Computed values

formula  symmetry  case  experiment  method  remark  calculated band gap [eV]
rhombohedral lithium indium telluride (LiInTe2)  R-3m  -  LiInTe2 (tetragonal, I-42d): band gap = 1.5 eV (direct)  DFT-HSE06  -  0.3
hexagonal RbBaBi  P63/mmc  in the RbBaSb lattice  -  DFT-r2SCAN  -  0.6
CsK3H4O4  P1  -  -  DFT-HSE06  -  5.4
rhombohedral HInO2  R3m  -  HInO2 (Pmn21): optical gap = 3.7 eV (at an unstated temperature, by diffuse reflectance, on a powder)  rMGGAC  doubtful: the run may have ended in a false, metastable or unconverged electronic or spin state  3.3
orthorhombic K2CaH3F  Immm  (001)-plane biaxial strain: -1%  -  DFT-HSE06  -  4.4
zinc-blende cadmium selenide  -  (110)-plane biaxial strain: +1%  unstrained CdSe (sphalerite, F-43m): band gap = 1.7 eV (300 K, direct)  PBE0  -  1.8
TaNi5  F-43m  -  -  HSEsol  -  0.0
hexagonal CsEuS2  P63/mmc  -  -  DFT-HSE06  doubtful  1.2
CdPbF6  R-3  -  -  DFT-HSE06  doubtful: it relaxed to a cell whose proportions differ from the given one's by over 8%  4.3
monoclinic CuVO3  Cm  -  -  DFT-HSE06  -  2.0
Y2Ru3Ni  R-3m  -  -  M06-SX  -  0.0
trigonal Mg3LaAl8  P3m1  -  -  HISS  -  0.0